Calculated properties

PbS₂ (0001) surface (#164)
functional: r2SCAN+rVV10
E_surf: 0.2 J m-2

B₂Mn₂Si (#65)
functional: r²SCAN
bulk elastic modulus: 176 GPa

S₆Sn₅ (#2)
functional: r²SCAN
heat of formation: -0.4 eV/atom

CoPtTi (#63), compare: mixture
functional: RPBE
RPBE equilibrium volume: 14.08 Å^3/atom
formation energy computed using the RPBE functional: -0.616 eV/atom
largest atomic magnetic moment calculated with the RPBE functional: 0.00 μB

HfV2O6 (C2/m)
functional: HSE06
V/N: 14 Å^3/atom

GeMg₆O₈ (#225), gap: G0W0, wavelength: 150, thickness: 500
functional: G0W0 from r2SCAN
calculated G0W0 band gap used for the scissor correction of the spectrum: 7.61 eV

BaBe2N2 (I4/mcm), (001) surface
functional: r²SCAN
ionization potential: 1.2 eV

H₂O₂Sr (100) surface (#62)
functional: r²SCAN
ionization potential: 5.2 eV

ordered ZnSe₀.₈S₀.₂ (#160)
functional: HSE06
calculated Eg: 2.5 eV
observed: ZnSe0.8S0.2 (P63mc): band gap = 2.84 eV (nanostructure, UV-vis absorption edge)

PrPtBi (F-43m), (110) surface
functional: r²SCAN
workfunction: 3.5 eV

Na4CrO5 (I4)
functional: r2SCAN+U
total magnetic moment per atom: 0.0 Bohr magnetons per atom

ε-Cu₃Sb (#59)
functional: r²SCAN
heat of formation: 0.1 eV/atom
observed: Cu3Sb (phase not stated): formation enthalpy = -2.5 kcal/mol (298 K)

ordered CuGaSe₁.₅S₀.₅ (#5)
functional: r²SCAN
bulk elastic modulus: 73 GPa

Mg₂N₃Sb (#12)
functional: HSE06
calculated Eg^dir: 3.54 eV

AlB₄Ti₃ (#47)
functional: r²SCAN
bulk elastic modulus: 201 GPa

MgO₆Sr₂Te (111̄) surface (#12)
functional: r²SCAN
E_surf: 1.4 J m-2